Cu2SnTe3 [Imm2] | DFT (r2SCAN) | lattice parameter along the a axis 4.362 Å | b-axis length 12.98 Å | c-axis lattice parameter 6.081 Å | crystallographic density Dx 6.061 g/cm^3 | mean nearest-neighbour distance 2.610 Å; vs measured: a = 4.274, b = 12.833 Å (powder XRD, on the paper's own axes); Cu2SnTe3 (cubic, F-43m): density = 6.28 g/cm³ (calculated from X-ray cell)
Ru2Cu7Al3 [I-4m2], under biaxial strain of +1% in the (001) plane | DFT (r2SCAN) | lattice parameter along the a axis 3.723 Å | c-axis lattice parameter 21.66 Å | crystallographic density Dx 8.053 g/cm^3 | mean nearest-neighbour distance 2.559 Å | minimum first-shell distance around Cu 2.525 Å | longest Cu bond length in the first coordination shell 2.669 Å
CsYO2 [P6_3/mmc], at a pressure of 10 GPa | DFT-PBEsol | lattice parameter along the a axis 3.412 Å | c-axis lattice parameter 12.99 Å | crystallographic density Dx 6.437 g/cm^3 | mean nearest-neighbour distance 2.423 Å | mean bond length between the Cs site and its 6 nearest neighbours 2.904 Å
ScPd2Ga4 [R-3m] | DFT (r2SCAN) | lattice parameter along the a axis 4.342 Å | c-axis lattice parameter 21.42 Å | crystallographic density Dx 7.644 g/cm^3 | mean nearest-neighbour distance 2.586 Å | minimum first-shell distance around Ga 2.548 Å | longest Ga bond length in the first coordination shell 2.991 Å
ordered In0.6Ga0.4As [C2], under biaxial strain of +2.4% in the (100) plane | DFT (r2SCAN) | lattice parameter along the a axis 13.33 Å | b-axis length 6.077 Å | c-axis lattice parameter 9.575 Å | crystallographic density Dx 5.334 g/cm^3 | mean nearest-neighbour distance 2.538 Å | minimum first-shell distance around As 2.487 Å
Mn6B2Si [Immm], under biaxial strain of -1.6% in the (100) plane | DFT (r2SCAN) | lattice parameter along the a axis 6.731 Å | b-axis length 6.650 Å | c-axis lattice parameter 7.380 Å | crystallographic density Dx 7.627 g/cm^3 | mean nearest-neighbour distance 2.048 Å | minimum first-shell distance around Mn 2.021 Å
AgSn2Sb [R-3m] | DFT (r2SCAN) | lattice parameter along the a axis 4.238 Å | c-axis lattice parameter 20.26 Å | crystallographic density Dx 7.385 g/cm^3 | mean nearest-neighbour distance 2.935 Å | minimum first-shell distance around Ag 2.895 Å | longest Ag bond length in the first coordination shell 2.895 Å
Ti4MoSi3 [Cmmm], at 8 GPa | DFT (r2SCAN) | lattice parameter along the a axis 5.559 Å | b-axis length 11.46 Å | c-axis lattice parameter 3.545 Å | crystallographic density Dx 5.467 g/cm^3 | mean nearest-neighbour distance 2.632 Å | minimum first-shell distance around Si 2.613 Å
Hf2TiCrN4 [Imma] | DFT (r2SCAN) | lattice parameter along the a axis 6.152 Å | b-axis length 6.200 Å | c-axis lattice parameter 8.749 Å | crystallographic density Dx 10.21 g/cm^3 | mean nearest-neighbour distance 2.164 Å
Ti2Ag5 [I4/mmm] | DFT-PBEsol | lattice parameter along the a axis 2.863 Å | c-axis lattice parameter 28.33 Å | crystallographic density Dx 9.081 g/cm^3 | mean nearest-neighbour distance 2.834 Å
ordered GeS0.25Se0.25Te0.5 [R3m], 20% unlike-species pairs, R3m ordering | DFT (r2SCAN) | lattice parameter along the a axis 4.025 Å | c-axis lattice parameter 42.77 Å | crystallographic density Dx 5.452 g/cm^3 | mean nearest-neighbour distance 2.694 Å
SnReS2Se2 [Pm], at a pressure of 4 GPa | r2SCAN+rVV10 | lattice parameter along the a axis 5.361 Å | b-axis length 3.389 Å | c-axis lattice parameter 6.615 Å | crystallographic density Dx 7.294 g/cm^3 | mean nearest-neighbour distance 2.441 Å | mean bond length between the Re site and its 6 nearest neighbours 2.438 Å
ordered Hg0.75Zn0.25Se [Amm2], under biaxial strain of +1% in the (100) plane | DFT (r2SCAN) | lattice parameter along the a axis 4.225 Å | b-axis length 8.658 Å | c-axis lattice parameter 12.29 Å | crystallographic density Dx 7.264 g/cm^3 | mean nearest-neighbour distance 2.581 Å | minimum first-shell distance around Hg 2.654 Å
BaMgBi2 [I4/mmm] | DFT-PBEsol | lattice parameter along the a axis 4.649 Å | c-axis lattice parameter 24.51 Å | crystallographic density Dx 7.269 g/cm^3 | mean nearest-neighbour distance 3.209 Å
BaZn2 [Imma] | DFT (r2SCAN) | lattice parameter along the a axis 5.055 Å | b-axis length 8.104 Å | c-axis lattice parameter 7.539 Å | crystallographic density Dx 5.765 g/cm^3 | mean nearest-neighbour distance 2.899 Å
Ca2BiInS5 [Cmc21] | hybrid DFT (HSE06) | lattice parameter along the a axis 3.966 Å | b-axis length 17.45 Å | c-axis lattice parameter 12.26 Å | crystallographic density Dx 4.417 g/cm^3 | mean nearest-neighbour distance 2.626 Å | minimum first-shell distance around S 2.394 Å
Ta3CrAl2C2 [P3m1], under biaxial strain of +2% in the (0001) plane | DFT (r2SCAN) | lattice parameter along the a axis 3.097 Å | c-axis lattice parameter 13.31 Å | crystallographic density Dx 10.11 g/cm^3 | mean nearest-neighbour distance 2.282 Å | minimum first-shell distance around Cr 2.013 Å | longest Cr bond length in the first coordination shell 2.013 Å
Na2Mn3Cl8 [R-3m], parallel spins | DFT-PBEsol | lattice parameter along the a axis 7.346 Å | c-axis lattice parameter 19.48 Å | crystallographic density Dx 2.706 g/cm^3 | mean nearest-neighbour distance 2.551 Å; vs measured: Na2Mn3Cl8 (R-3m): a = 7.456, c = 19.591 Å (powder, 300 K, X-ray and neutron diffraction)
TmCuGe [P6_3mc] | DFT-PBEsol | lattice parameter along the a axis 4.184 Å | c-axis lattice parameter 7.240 Å | crystallographic density Dx 9.233 g/cm^3 | mean nearest-neighbour distance 2.599 Å | minimum first-shell distance around Cu 2.424 Å | longest Cu bond length in the first coordination shell 2.424 Å
Mg2HgZnS4 [I-42m] | hybrid DFT (HSE06) | lattice parameter along the a axis 5.691 Å | c-axis lattice parameter 11.20 Å | crystallographic density Dx 4.055 g/cm^3 | mean nearest-neighbour distance 2.405 Å | minimum first-shell distance around Hg 2.565 Å | longest Hg bond length in the first coordination shell 2.565 Å
TiVSn2S8 [P2/m], +1% biaxial strain in the (001) plane | r2SCAN+D3(BJ) | lattice parameter along the a axis 5.768 Å | b-axis length 7.090 Å | c-axis lattice parameter 6.206 Å | crystallographic density Dx 3.878 g/cm^3 | mean nearest-neighbour distance 2.444 Å | minimum first-shell distance around S 2.411 Å
In2Al2BP5 [Cm] | hybrid DFT (HSE06) | lattice parameter along the a axis 12.62 Å | b-axis length 3.814 Å | c-axis lattice parameter 9.508 Å | crystallographic density Dx 3.694 g/cm^3 | mean nearest-neighbour distance 2.251 Å | β angle of the conventional unit cell 118.0 °
InAu2Sb [Pm] | DFT (r2SCAN) | lattice parameter along the a axis 4.134 Å | b-axis length 3.952 Å | c-axis lattice parameter 5.582 Å | crystallographic density Dx 11.85 g/cm^3 | mean nearest-neighbour distance 2.803 Å
Ru2NiAl3 [P4/mmm] | DFT (r2SCAN) | lattice parameter along the a axis 2.976 Å | c-axis lattice parameter 8.681 Å | crystallographic density Dx 7.379 g/cm^3 | mean nearest-neighbour distance 2.541 Å | minimum first-shell distance around Al 2.527 Å | longest Al bond length in the first coordination shell 2.976 Å
Ba2RhPdSn4 [Amm2], under biaxial strain of +3% in the (100) plane | DFT (r2SCAN) | lattice parameter along the a axis 7.522 Å | b-axis length 4.542 Å | c-axis lattice parameter 13.16 Å | crystallographic density Dx 7.085 g/cm^3 | mean nearest-neighbour distance 2.946 Å | minimum first-shell distance around Pd 2.774 Å
Ca4CuO5 [I4/m] | DFT (r2SCAN) (remark: doubtful: the cells may be in different spin or electronic states, so their differences needn't come from the stated change) | lattice parameter along the a axis 7.341 Å | c-axis lattice parameter 4.821 Å
ScRh4Ga3 [Pmmm] | DFT (r2SCAN) | lattice parameter along the a axis 3.175 Å | b-axis length 4.237 Å | c-axis lattice parameter 8.454 Å | crystallographic density Dx 9.722 g/cm^3 | mean nearest-neighbour distance 2.617 Å
GeSn2Zn3O6 [P4mm] | r2SCAN+rVV10 | lattice parameter along the a axis 3.813 Å | c-axis lattice parameter 12.07 Å | crystallographic density Dx 5.698 g/cm^3 | mean nearest-neighbour distance 2.038 Å | minimum first-shell distance around Ge 2.111 Å | longest Ge bond length in the first coordination shell 2.111 Å
ordered La2PtPdAs1.5P0.5 [Cm], Imm2 atomic arrangement | DFT-PBEsol | lattice parameter along the a axis 8.633 Å | b-axis length 15.96 Å | c-axis lattice parameter 4.312 Å | crystallographic density Dx 9.123 g/cm^3 | mean nearest-neighbour distance 2.693 Å
MoWO6 [P4mm] | DFT (r2SCAN) | lattice parameter along the a axis 5.296 Å | c-axis lattice parameter 4.013 Å | crystallographic density Dx 5.545 g/cm^3 | mean nearest-neighbour distance 1.811 Å
Sc4Se3Te3 [R-3m], -0.75% biaxial strain in the (0001) plane | HSE06+D3 | lattice parameter along the a axis 3.954 Å | c-axis lattice parameter 59.75 Å | crystallographic density Dx 4.923 g/cm^3 | mean nearest-neighbour distance 2.751 Å | minimum first-shell distance around Sc 2.607 Å | longest Sc bond length in the first coordination shell 2.857 Å
dipotassium ditelluride [P-62m], at a pressure of 0.5 GPa | DFT (r2SCAN) | lattice parameter along the a axis 9.481 Å | mean bond length between the K site and its 6 nearest neighbours 3.552 Å; vs measured: KTe (P-62m) at ambient pressure: a = 9.664, c = 6.478 Å (diffraction)